compound	space group	system	theory	remark	result	lab value
Ga2U	P6/mmm, no. 191	-	PET-OMat-S (machine-learned potential)	doubtful: the cell's symmetry or starting geometry may have kept it from a lower structure	formation energy -0.18 eV per atom	formation enthalpy -121.2 kJ/mol (298.15 K, liquid gallium solution calorimetry)
NaKFrAs	P-3m1, no. 164	-	hybrid DFT (HSE06)	doubtful: two programs disagree under PBEsol	lattice constant c 13.73 Å	-
SrBi4O6Br2	I4/mmm	-	r2SCAN+D3(BJ)	-	bulk modulus 46 GPa	-
Sn2Ge5Se7	R-3m	-1.5% biaxial strain in the (0001) plane	DFT (r2SCAN)	-	energy relative to the unstrained cell 3.478 meV/atom; mean in-plane stress, positive in tension -1.454 GPa	-
CdAuKS2	P2/c, no. 13	-	mBEEF	-	electron effective mass 0.48 electron masses	-
rutile SnO2	P42/mnm	-3% biaxial strain in the (100) plane	DFT (r2SCAN)	-	hole mass (harmonic mean over directions) 1.792 m_e; energy relative to the unstrained cell 19.80 meV/atom; mean in-plane stress, positive in tension -8.723 GPa	-
PdRuHf2P2	Ama2, no. 40	-	DFT (PBEsol)	doubtful: two programs disagree under PBEsol	electron effective mass 0.39 electron masses	-
Fe2CuInS4	I-42m, no. 121	(001) biaxial strain, ε = +1.5%	DFT (r2SCAN)	-	computed band gap 0.00 eV	-
GaMnO3	P63/mmc, no. 194	-	SCAN+rVV10	-	computed band gap 0.00 eV	-
PbAu3Mg4	R-3m, no. 166	-	PET-OMAD-S (machine-learned potential)	-	elastic constant C44 14.93 GPa; Poisson's ratio (Hill average) 0.389; longitudinal speed of sound in a polycrystal 2.995 km/s; transverse speed of sound in a polycrystal 1.278 km/s; elastic Debye temperature 161.2 K	-
TaKN2	Fd-3m, no. 227	-	DFT (r2SCAN)	-	volume 21.7 Å³ per atom	-
ReLi2Se3	R-3c, no. 167	-	MACE-MPA-0 (machine-learned potential)	-	shear modulus (Hill average) 36.35 GPa; Young's modulus (Hill average) 90.45 GPa; elastic constant C11 99.39 GPa; elastic constant C12 37.16 GPa; elastic constant C13 40.16 GPa; elastic constant C33 96.39 GPa	-
NiPtCo2	Pmma, no. 51	-	MACE-MPA-0 (machine-learned potential)	without LO-TO splitting	highest zone-center phonon 231 cm⁻¹	-
Pt3Fe	P4/mmm, no. 123	-	rSCAN	not the ground state	magnetic moment 1.07 μB per atom	Fe0.25Pt0.75 (alloy, Fm-3m): saturation moment per atom 0.94 μB (4.2 K, magnetization)
TaNa2Br6	Fm-3m, no. 225	-	DFT (LDA)	-	volume 27.3 Å³ per atom	-
InNaAs	C2/m, no. 12	(001) biaxial strain, ε = +0.5%	PET-MAD-S 1.6 (machine-learned potential)	-	volume 25.1 Å³ per atom	-